First-principles data

HSEsol run on NS2 (P42nm, tetragonal) finished: calculated min. direct gap = 2.279 eV
r²SCAN+D4 run on hexagonal La2O2S finished: calculated min. direct gap = 3.612 eV
LC-ωPBE run on Ag2TeCl6 (R-3, rhombohedral), under biaxial strain of -1% in the (11-20) plane finished: calculated min. direct gap = 8.125 eV
mTASK run on Li2SnF6 (P-31m, trigonal), in the unit cell of Li2PbF6 finished: calculated min. direct gap = 8.155 eV
LDA run on C2N4O4Se3 (C2/c, monoclinic), in the unit cell of C2N4O4S3 finished: calculated min. direct gap = 1.064 eV
r²SCAN run on Ba2LaTaO6 (P21/c, monoclinic), under biaxial strain of +1.2% in the (010) plane finished: calculated min. direct gap = 4.164 eV
MVS run on Al6Si5 (R-3c, rhombohedral), +2% [0001] uniaxial strain finished: calculated min. direct gap = 1.252 eV
MS2 run on ordered In0.2Al0.8As0.2P0.2Sb0.6 (Cm, monoclinic) finished: calculated min. direct gap = 1.106 eV
HSE03 run on ordered In0.75Al0.25P0.75As0.25 (Pm, monoclinic), in the unit cell of In3AlP3Sb finished: calculated min. direct gap = 1.002 eV
HSE06@PBE run on Cs2HI (P4/mbm, tetragonal), (001) in-plane biaxial strain of +1%, no out-of-plane cell relaxation finished: calculated min. direct gap = 3.927 eV
r²SCAN run on LaF3 (P63/mmc, hexagonal) finished: calculated min. direct gap = 6.955 eV; vs observed: LaF3 (P-3c1): band gap 10.0 eV (approximate value)
GGA-PBEsol run on Cu3TeS3F (R3m, rhombohedral) finished: calculated min. direct gap = 0.753 eV
B3PW91 run on ordered Hg0.5Zn0.5S0.5Se0.5 (P63mc, hexagonal) finished: calculated min. direct gap = 1.449 eV
GW (G0W0@HSE06) run on In3Ga2As2Sb3 (C2), on the lattice of In3Ga2P2Sb3 finished: calculated min. direct gap = 0.929 eV
RS-DDH run on CH8N4O4Te (P-1, triclinic), under biaxial strain of -2% in the (100) plane finished: calculated min. direct gap = 6.246 eV
r²SCAN run on CaPb2SnTe3S (Pm, monoclinic) finished: calculated min. direct gap = 1.034 eV
HSEsol run on C4HClN2S2 (P21/c), at 1.5 GPa finished: calculated min. direct gap = 2.185 eV
r²SCAN run on ordered BaZr0.75Ti0.25O3 (P4/mmm, tetragonal), at 4 GPa finished: calculated min. direct gap = 2.480 eV
PBE0 run on Bi2Sb4SeTe8 (P3m1, trigonal), under +2.25% shear between [1-100] and [11-20] finished: calculated min. direct gap = 0.958 eV
HSE run on Ba2Bi2O5 (Ima2), -4.5% biaxial strain in the (001) plane, other dimensions held finished: calculated min. direct gap = 2.016 eV, strain energy per atom = 44.20 meV/atom, mean biaxial stress (tension positive) = -8.640 GPa
LDA run on PbSnS2 (P-1) finished: calculated min. direct gap = 0.976 eV
HSE run on ZnHfO3 (Amm2) finished: calculated min. direct gap = 4.488 eV
r²SCAN+D3(BJ) run on Ag15P4S16Cl3 (I-43d, cubic), under biaxial strain of +1.5% in the (110) plane (remark: doubtful: the cells may differ in a second way, such as a distortion that only some of them made, so their differences needn't come from the stated change) finished: calculated min. direct gap = 1.758 eV
PBEsol+D3 run on ordered Ba0.2Sr0.8O (C2/m, monoclinic) finished: calculated min. direct gap = 2.904 eV
HSE run on La4Ti3O12 (R-3), +0.8% biaxial strain in the (0001) plane finished: calculated min. direct gap = 4.462 eV; vs observed: unstrained La4Ti3O12 (R-3): band gap 3.95 eV (powder, diffuse reflectance onset)
HSE run on Pb2ZnS2Se (Cmc21, orthorhombic), under biaxial strain of -1.5% in the (001) plane finished: calculated min. direct gap = 2.241 eV
HSE03 run on AgGa4AlSe8 (P-42m, tetragonal) finished: calculated min. direct gap = 1.525 eV, hole conductivity effective mass (directional harmonic mean) = 0.848 m_e
HSE06@PBE run on Cs2PtI6 (Fm-3m), +1.5% biaxial strain in the (111) plane, other dimensions held finished: calculated min. direct gap = 1.383 eV; vs observed: unstrained Cs2PtI6 (Fm-3m): band gap 1.3 eV (powder, experimental gap)
LDA run on C7H7ClN2O (P-1, triclinic) finished: calculated min. direct gap = 2.631 eV
optB88-vdW run on C5H9NO3S (P1, triclinic) finished: calculated min. direct gap = 4.041 eV
MN12-SX run on CaAg2GeS4 (I-42m) finished: calculated min. direct gap = 1.481 eV
GLLB-SC run on C3FN (P21/m, monoclinic), at 3 GPa finished: calculated min. direct gap = 6.561 eV